crystal & symmetry & system & theory & result & measured \\
\hline
PbAs2Sb2O9 & No. 139 & at 5 gigapascals & DFT-PBE & lattice constant a 4.076 Å; lattice constant c 24.61 Å; density 6.048 g/cm³; mean distance to the nearest neighbour 1.997 Å; shortest distance from O to its first shell of neighbours 1.721 Å; longest distance from O to its first shell of neighbours 2.082 Å & - \\
gadolinium cerium oxide Gd3CeO4 & No. 38 & at 15 gigapascals & DFT-PBE & lattice constant a 3.673 Å; lattice constant b 7.354 Å; lattice constant c 10.40 Å; density 7.987 g/cm³; mean distance to the nearest neighbour 2.245 Å & - \\
ordered AuBr0.5I0.5 & No. 38 & - & PBE+D3(BJ) & lattice constant a 3.804 Å; lattice constant b 6.985 Å; lattice constant c 8.421 Å; density 8.917 g/cm³; mean distance to the nearest neighbour 2.619 Å; shortest distance from I to its first shell of neighbours 2.678 Å & - \\
MoTaS2Te2 & No. 187 & - & r²SCAN+D3(BJ) & lattice constant a 3.404 Å; lattice constant c 13.20 Å; density 7.471 g/cm³; mean distance to the nearest neighbour 2.596 Å & - \\
strontium zirconium oxide SrZrO3 & No. 63 & -0.75% isotropic strain within the (001) plane & DFT-PBEsol & lattice constant a 8.079 Å; lattice constant b 8.176 Å; lattice constant c 8.255 Å; density 5.526 g/cm³; mean distance to the nearest neighbour 2.178 Å; shortest distance from Sr to its first shell of neighbours 2.474 Å & unstrained SrZrO3 (Pnma): density = 5.48 g/cm³ \\
Ba2YTaS6 & Fm-3m & at 4 GPa & DFT-PBEsol & lattice constant a 9.854 Å; density 5.116 g/cm³; mean distance to the nearest neighbour 2.615 Å; mean distance from the Y site to its 6 nearest neighbours 2.552 Å & - \\
vanadium aluminum oxide VAlO3 & No. 148 & - & DFT-PBEsol & lattice constant a 4.842 Å; lattice constant c 13.64 Å; density 4.531 g/cm³; mean distance to the nearest neighbour 1.881 Å; shortest distance from V to its first shell of neighbours 1.981 Å; longest distance from V to its first shell of neighbours 2.041 Å & - \\
CoCuHg4 intermetallic & No. 180 & - & DFT-PBE & lattice constant a 5.440 Å; lattice constant c 13.80 Å & - \\
Mg2PdZn intermetallic & No. 123 & uniaxial strain ε = +0.5% along [001] & DFT-PBEsol & lattice constant a 3.204 Å; lattice constant c 6.366 Å; density 5.601 g/cm³; mean distance to the nearest neighbour 2.745 Å; shortest distance from Pd to its first shell of neighbours 2.720 Å; longest distance from Pd to its first shell of neighbours 2.720 Å & - \\
CsNiCl3-type CdCsBr3 & - & uniaxial strain ε = +0.5% along [0001] & DFT-PBEsol & lattice constant a 7.613 Å; lattice constant c 6.738 Å; density 4.763 g/cm³; mean distance to the nearest neighbour 2.978 Å; shortest distance from Cd to its first shell of neighbours 2.771 Å; longest distance from Cd to its first shell of neighbours 2.771 Å & unstrained CdCsBr3 (P63/mmc): a = 7.681, c = 6.726 Å; unstrained CdCsBr3 (hexagonal, P63/mmc): density = 4.77 g/cm³ \\
TiHf2SiO8 & No. 119 & uniaxial strain ε = -2.4% along [110] & DFT-PBEsol & lattice constant a 6.618 Å; lattice constant c 6.163 Å; density 6.906 g/cm³; mean distance to the nearest neighbour 1.774 Å; longest distance from Hf to its first shell of neighbours 2.334 Å; mean transverse strain 0.898 % & - \\
ordered WS1.5Te0.5 & No. 164 & - & PBE+D3(BJ) & lattice constant a 3.234 Å; lattice constant c 25.14 Å; density 8.623 g/cm³; mean distance to the nearest neighbour 2.466 Å & - \\
palladium platinum cobalt oxide PdPtCo2O4 & No. 10 & +2.25% isotropic strain within the (010) plane & DFT-PBE & lattice constant a 5.069 Å; lattice constant b 2.804 Å; lattice constant c 6.324 Å; density 9.268 g/cm³; mean distance to the nearest neighbour 1.954 Å; shortest distance from Pd to its first shell of neighbours 2.066 Å & - \\
Sn2GeSiO8 & No. 65 & - & DFT-PBEsol & lattice constant a 6.362 Å; lattice constant b 6.491 Å; lattice constant c 6.021 Å; density 6.226 g/cm³; mean distance to the nearest neighbour 1.865 Å & - \\
Sn3Si5C4Ge4 & No. 156 & at 5 gigapascals & DFT-r2SCAN & lattice constant a 3.594 Å; lattice constant c 24.23 Å; density 5.116 g/cm³; mean distance to the nearest neighbour 2.139 Å; shortest distance from C to its first shell of neighbours 1.874 Å; longest distance from C to its first shell of neighbours 2.197 Å & - \\
wurtzite InN & - & +2.4% isotropic strain within the (0001) plane & DFT-PBE & lattice constant a 3.669 Å; lattice constant c 5.688 Å; density 6.453 g/cm³; mean distance to the nearest neighbour 2.203 Å; shortest distance from In to its first shell of neighbours 2.203 Å; longest distance from In to its first shell of neighbours 2.213 Å & unstrained InN (wurtzite, P63mc): a = 3.548 Å (298 K), density = 6.88 g/cm³ (300 K) \\